{"compound": "cesium chloride", "space_group": "Pm-3m", "system": "-3% (110) biaxial strain", "method": "DFT (PBE)", "wavenumber of the lowest-lying optical phonon at the Brillouin zone centre (negative if imaginary) [cm⁻¹]": 68.31, "mean clamped-ion dielectric constant": 2.814, "observed": "unstrained CsCl (Pm-3m): electronic permittivity 2.6 (table mostly at 300 K)"}
{"compound": "In4Al4NP7", "space_group": "Cm", "method": "SevenNet-0 (machine-learned potential)", "remark": "without LO-TO splitting", "ω_max(Γ) [cm⁻¹]": 500}
{"compound": "NiAs-type manganese antimonide", "space_group": "P6_3/mmc", "method": "DFT (PBEsol)", "cell volume per atom [Å³ per atom]": 18.6, "observed": "volume 21.57 Å³/atom (diffraction)"}
{"compound": "Cs2Te3", "space_group": "Cmc2_1", "method": "DFT (r2SCAN)", "calculated density [g cm⁻³]": 4.577, "nearest-neighbor distance averaged over all atoms [Å]": 3.222, "lattice constant a [Å]": 8.711, "lattice parameter b [Å]": 12.35, "c lattice constant [Å]": 8.753, "mean first-shell distance at the Te site [Å]": 2.797}
{"compound": "Co3AlB", "space_group": "Pm-3m", "method": "MS2", "remark": "doubtful", "electronic density of states near the Fermi level (within about 0.2 eV) [states/eV per atom]": 1.194, "spin polarization near the Fermi level [%]": -50.33}
{"compound": "lanthanum gadolinium oxide", "space_group": "P3m1", "system": "+1% (0001) biaxial strain", "method": "MACE-MPA-0 (machine-learned potential)", "E_strain [meV atom⁻¹]": 2.224, "average in-plane stress (tensile positive) [GPa]": 2.270}
{"compound": "VSn2Se6", "space_group": "P-3m1", "system": "[11-20]–[0001] shear strain: +2.25%", "method": "PBE+D3(BJ)", "computed electronic band gap [eV]": 0.00}
{"compound": "orthorhombic LaTiO3", "space_group": "Pnma", "method": "HSE03", "remark": "doubtful: a missing or small moment may come from starting with too little spin, or none", "computed electronic band gap [eV]": 0.00, "observed": "band gap 0.2 eV (300 K, optical conductivity)"}
{"compound": "Zn3Sc2O6", "space_group": "R3m", "system": "in the Zn3In2O6 lattice", "method": "DFT (PBEsol)", "effective mass of electrons [m₀]": 0.30}
{"compound": "C", "space_group": "Fd-3m", "method": "HSE06@PBE", "computed Eg^dir [eV]": 6.945, "observed": "smallest direct gap 7.3 eV (diamond)"}
{"compound": "K4BePAs", "space_group": "R3m", "system": "[1-100]–[0001] shear strain: +2.25%", "method": "DFT (PBE)", "computed electronic band gap [eV]": 0.99}
{"compound": "Cd3Zn3C2Te2", "space_group": "Cmm2", "system": "+3.6% biaxial strain in the (001) plane", "method": "PET-OMAD-S (machine-learned potential)", "E_strain [meV atom⁻¹]": 16.51, "average in-plane stress (tensile positive) [GPa]": 3.553}